| formula | symmetry | case | method | remark | result | observed |
|---|---|---|---|---|---|---|
| InAlO3 | R-3c | - | PBEsol | - | elastic Debye temperature 539.0 K | - |
| Co3Pd(100) | Imm2 | film thickness 6.4 Å | PBE | doubtful: it includes the strain energy of another functional's geometry | surface energy 2.38 J/m² | - |
| RuCuAl4 | R-3m | neutral Cu antisite on the Ru site (CuRu), 24-site supercell | LAK | - | density of states within about 0.4 eV of the Fermi level 0.370 states/eV per atom | - |
| Mn3Ir(0001) | P6_3/mmc | film thickness 6.0 Å | PBE | doubtful | work function 5.01 eV | - |
| WMoS3Se | P3m1 | neutral O at an interstitial site (O_i), 24-atom cell, chemical potentials of the pure elements | PBE+D3(BJ) | - | defect formation energy 1.63 eV | - |
| HfZr3O8 | P-42m | Y replacing Zr (YZr) (4-fold site), doped with 16.7% yttrium | r2SCAN | - | lattice constant a 5.138 Å; lattice constant c 5.193 Å; mean distance from the doped site to its 4 nearest neighbours 2.284 Å; change in volume per atom 1.886 % | - |
| In(001) | Cmce | film thickness 12.6 Å | SCAN | - | calculated band gap 0.00 eV | bulk In (phase not stated): band gap = 0 eV (a metal, no gap) |
| MgZnSSe | P3m1 | neutral S vacancy defect (VS), 36-atom cell, chemical potentials of the pure elements | PET-OMat-S (machine-learned potential) | - | defect formation energy 3.63 eV | - |
| CuInO2(11-20) | P3m1 | film thickness 3.5 Å | PBE | - | surface energy 0.44 J/m² | - |
| Ta3Ge4Si2(001) | C2 | film thickness 13.4 Å | MS2 | - | work function 4.36 eV | - |
| Sn2GeSiO8 | Cmmm | neutral O vacancy defect (VO) (next to 1 Ge and 2 Sn), 24-atom cell, chemical potentials of the pure elements | AM05 | doubtful: it includes the strain energy of another functional's geometry | defect formation energy 3.49 eV | - |
| RuRh2CoAl4 | P4mm | (110) surface, 10.4 Å film | r2SCAN | - | calculated band gap 0.00 eV | - |
| scheelite-type HfGeO4(001) | - | film thickness 10.6 Å | PBE | - | surface energy 0.89 J/m² | - |
| TaNbMo2O11 | R3m | 2D sheet, 1-layer-thick film | LDA | doubtful | ionization potential 8.70 eV | - |
| ZrS2 | - | 2D sheet | LDA | - | lattice constant a 3.598 Å; height between the outermost atoms 2.881 Å | - |
| zinc-blende CdS(110) | - | film thickness 6.2 Å | PET-MAD-S 1.6 (machine-learned potential) | - | surface energy 0.50 J/m² | - |
| CoAl | R-3m | neutral Al vacancy defect (VAl), 32-site supercell | PBEsol | - | density of states within about 0.4 eV of the Fermi level 0.928 states/eV per atom; spin polarisation near the Fermi level -26.51 %; largest spin moment on one atom 0.808 μB | - |
| As | Cmce | - | PBE+D3(BJ) | - | lattice constant a 3.744 Å; lattice constant b 10.84 Å; lattice constant c 4.266 Å; density 5.747 g/cm³; mean distance to the nearest neighbour 2.493 Å; mean spacing of the layers 5.421 Å | a = 3.64, b = 11.09, c = 4.46 Å (orthorhombic black-phosphorus type, X-ray diffraction, on the paper's own axes), density = 5.577 g/cm³ (arsenolamprite (orthorhombic, black phosphorus type), calculated from X-ray cell, natural mineral) |
| L12 Fe3Ga(111) | - | film thickness 6.2 Å | PBEsol | - | surface energy 2.22 J/m² | - |
| InGaAl4P6 | C222 | neutral P vacancy defect (VP) (next to 4 Al), 24-atom cell, chemical potentials of the pure elements | PET-OMat-S (machine-learned potential) | - | defect formation energy 3.81 eV | - |
| IrCo2Ni | P3m1 | - | LDA (VWN) | - | density of states within about 0.4 eV of the Fermi level 1.284 states/eV per atom; spin polarisation near the Fermi level -22.80 %; largest spin moment on one atom 1.730 μB | - |
| WPtNi(010) | Imm2 | film thickness 9.4 Å | PBE | - | density of states within about 0.2 eV of the Fermi level 0.920 states/eV per atom | - |
| ZrSnS4 | P2/m | sheet, 3 layers | HSE06 | - | calculated band gap 0.95 eV | - |
| AuCuSn2 | - | (10-10) slab, thickness ≈ 7 Å, Ga substituted for the outermost Sn | PBEsol | - | density of states within about 0.2 eV of the Fermi level 0.390 states/eV per atom | - |